According to r²SCAN, cubic LaPbAlNbO6 [F-43m] has an a-axis length of 7.849 Å, a D_calc of 7.721 g/cm³, an average nearest-neighbor distance of 2.088 Å, a distance from niobium to the closest atom in its first coordination shell of 2.024 Å and a maximum distance from Nb to its first-shell neighbors of 2.024 Å. According to PBE+U, hexagonal Co2Cr3O8 [P63mc] has an a-axis length of 5.854 Å and a cell parameter along the c axis of 9.043 Å. At the PBE+D3(BJ) level, trigonal InGa3TeSe3 [P3m1] shows an a-axis length of 3.900 Å, a cell parameter along the c axis of 16.39 Å, a D_calc of 5.293 g/cm³, an average nearest-neighbor distance of 2.545 Å, a distance from tellurium to the closest atom in its first coordination shell of 2.781 Å and a maximum distance from Te to its first-shell neighbors of 2.781 Å. According to GGA-PBEsol, rhombohedral InGaO3 [R32] has an a-axis length of 5.272 Å, a cell parameter along the c axis of 13.89 Å, a D_calc of 6.931 g/cm³ and an average nearest-neighbor distance of 2.028 Å. According to rVV10, tetragonal Pb2TiSnO6 [P4mm] has an a-axis length of 3.906 Å, a cell parameter along the c axis of 9.489 Å, a D_calc of 7.764 g/cm³ and an average nearest-neighbor distance of 2.070 Å. According to GGA-PBEsol, tetragonal SrCo2ZrO6 [P4/mmm] (at 6 GPa) has an a-axis length of 3.617 Å, a cell parameter along the c axis of 7.460 Å, a D_calc of 6.681 g/cm³, an average nearest-neighbor distance of 1.970 Å, a distance from oxygen to the closest atom in its first coordination shell of 1.840 Å and a maximum distance from O to its first-shell neighbors of 1.868 Å. At the LDA level, tetragonal KMgSb [P4/nmm] (-1.5% (110) biaxial strain) shows an a-axis length of 4.706 Å, a cell parameter along the c axis of 7.927 Å, a D_calc of 3.503 g/cm³, an average nearest-neighbor distance of 3.075 Å, a distance from magnesium to the closest atom in its first coordination shell of 2.871 Å and a maximum distance from Mg to its first-shell neighbors of 2.871 Å. As measured, unstrained KMgSb (P4/nmm) has a = 4.812, c = 8.202 Å (diffraction). At the r²SCAN level, Ba2TiSnO6 [Pmm2] (-0.8% uniaxial strain along [001]) shows an a-axis length of 4.075 Å, a lattice constant b of 8.111 Å, a cell parameter along the c axis of 4.088 Å, a D_calc of 6.602 g/cm³, an average nearest-neighbor distance of 2.140 Å and a distance from titanium to the closest atom in its first coordination shell of 1.848 Å. At the PBE+U level, triclinic Mn4B6O15 [P1] shows an a-axis length of 6.549 Å, a lattice constant b of 7.488 Å and a cell parameter along the c axis of 7.655 Å. According to GGA-PBE, trigonal ordered Mg0.5Zn0.5O [P3m1] (+1.5% (11-20) biaxial strain) has an a-axis length of 3.326 Å, a cell parameter along the c axis of 5.286 Å, a D_calc of 4.050 g/cm³, an average nearest-neighbor distance of 2.005 Å, a distance from oxygen to the closest atom in its first coordination shell of 1.992 Å and a maximum distance from O to its first-shell neighbors of 2.020 Å. According to GGA-PBEsol, a 2D sheet of ZrPtS4 has an a-axis length of 3.586 Å, a lattice constant b of 5.816 Å, an average nearest-neighbor distance of 2.434 Å, a vertical distance between the top and bottom atoms of 3.000 Å, a distance from zirconium to the closest atom in its first coordination shell of 2.545 Å and a maximum distance from Zr to its first-shell neighbors of 2.554 Å. According to GGA-PBE, trigonal ordered Sn0.2Si0.8C [P3m1] (at 1.5 GPa) has an a-axis length of 3.185 Å, a cell parameter along the c axis of 13.11 Å, a D_calc of 4.199 g/cm³, an average nearest-neighbor distance of 1.904 Å, a distance from silicon to the closest atom in its first coordination shell of 1.851 Å and a maximum distance from Si to its first-shell neighbors of 1.940 Å. At the GGA-PBE level, trigonal Au2PbSnO4 [P-3m1] (at 10 GPa) (remark: doubtful) shows an a-axis length of 3.392 Å, a cell parameter along the c axis of 12.69 Å, an average nearest-neighbor distance of 2.073 Å, a distance from gold to the closest atom in its first coordination shell of 1.978 Å and a maximum distance from Au to its first-shell neighbors of 2.059 Å. At the r²SCAN level, monoclinic Ir2Pt2GeSi3 [Pm] shows an a-axis length of 5.495 Å, a lattice constant b of 3.574 Å, a cell parameter along the c axis of 6.115 Å, a D_calc of 12.88 g/cm³, an average nearest-neighbor distance of 2.412 Å and an angle β between the conventional lattice vectors a and c of 90.13 degrees. According to rev-vdW-DF2, rhombohedral SnPbSTe [R3m] has an a-axis length of 4.354 Å, a cell parameter along the c axis of 21.26 Å, a D_calc of 6.930 g/cm³, an average nearest-neighbor distance of 3.010 Å, a distance from lead to the closest atom in its first coordination shell of 2.972 Å and a maximum distance from Pb to its first-shell neighbors of 3.247 Å. According to GGA-PBE, hexagonal BaZrCo2Zn8 [P-6m2] (spin polarization neglected) has an a-axis length of 5.212 Å, a cell parameter along the c axis of 8.524 Å, a D_calc of 7.199 g/cm³ and an average nearest-neighbor distance of 2.640 Å.